{"formula": "Pd₂PbO₄", "sg": "I4₁/a", "xc": "r²SCAN", "number of 6s electrons per lead atom in filled states": 1.4, "lead 6s band centre (filled states only, Fermi level at zero) [eV]": -7.14, "number of 6p electrons per lead atom in filled states": 0.9, "lead 6p band centre (filled states only, Fermi level at zero) [eV]": -4.85, "number of 4d electrons per palladium atom in filled states": 8.4, "palladium 4d band centre (filled states only, Fermi level at zero) [eV]": -3.06}
{"formula": "BaS2", "sg": "Immm", "xc": "HSE", "calculated minimum direct band gap [eV]": 2.44, "calculated band gap with SOC [eV]": 1.97, "experiment": "BaS2 (C2/c): optical gap 2.7 eV (give or take 0.1, taken as an indirect gap, at room temperature, from a Tauc plot of transmittance, on a polycrystalline film)"}
{"formula": "PdCo₃Sc₄", "sg": "P4/mmm", "xc": "r²SCAN", "maximum ρλ over the transport axes [×10⁻¹⁶ Ω m²]": 15.4, "current spin polarisation P [%]": 71}
{"formula": "gold(I) fluoride", "sg": "P2₁/m", "xc": "r²SCAN+rVV10", "real part of the dielectric constant at a wavelength of 633 nm": 7.4, "imaginary part of the dielectric function at 633 nm": 9.0}
{"formula": "Zn₃AgBa₂", "sg": "Cm", "xc": "r²SCAN", "formation energy [eV per atom]": -0.21}
{"formula": "LaAuSi", "sg": "P-6m2", "xc": "r²SCAN", "avg. Bader charge (La) [e]": 1.65, "avg. Bader charge (Au) [e]": -1.36, "avg. Bader charge (Si) [e]": -0.29}
{"formula": "scandium oxyfluoride", "sg": "Fddd", "xc": "r²SCAN", "energy offset between the first and second valence bands [eV]": 0.00}
{"formula": "Ti₄MgSe₈", "sg": "C2/m", "xc": "r²SCAN", "elastic stiffness constant C11 [GPa]": 116, "elastic stiffness constant C12 [GPa]": 27.8, "elastic stiffness constant C13 [GPa]": 20.0, "elastic stiffness constant C22 [GPa]": 114, "elastic stiffness constant C23 [GPa]": 21.3, "elastic stiffness constant C33 [GPa]": 61.1}
{"formula": "C₁₈H₁₆Cl₂N₄O₂S₂", "sg": "P1̄", "xc": "r²SCAN+rVV10", "hole effective mass along a direction 9° from [110] [m_0]": 3.7, "hole effective mass along a direction 12° from [11̄0] [m_0]": 7.8}
{"formula": "Al₂MgGe₂", "sg": "P3̄m1", "xc": "r²SCAN", "elastic stiffness constant C11 [GPa]": 145, "elastic stiffness constant C12 [GPa]": 50.9, "elastic stiffness constant C13 [GPa]": 27.5, "elastic stiffness constant C33 [GPa]": 111, "elastic stiffness constant C44 [GPa]": 27.1, "elastic stiffness constant C14 [GPa]": 0.1}
{"formula": "CuSO4", "sg": "Pnma", "xc": "r²SCAN", "elastic stiffness constant C44 [GPa]": 36.6, "elastic stiffness constant C55 [GPa]": 50.0, "elastic stiffness constant C66 [GPa]": 33.7}
{"formula": "MgMnO3", "sg": "Pnma", "xc": "r²SCAN+U shifted to the HSE06 gap", "calculated energy difference ΔE (absorption onset minus band gap) [eV]": 0.30, "E_onset (direct absorption, α = 10/μm) [eV]": 2.98, "direct absorption coefficient at 589 nm [per μm]": 0.00, "ideal solar cell efficiency η (thickness L = 0.5 μm, direct absorption) [%]": 6.6}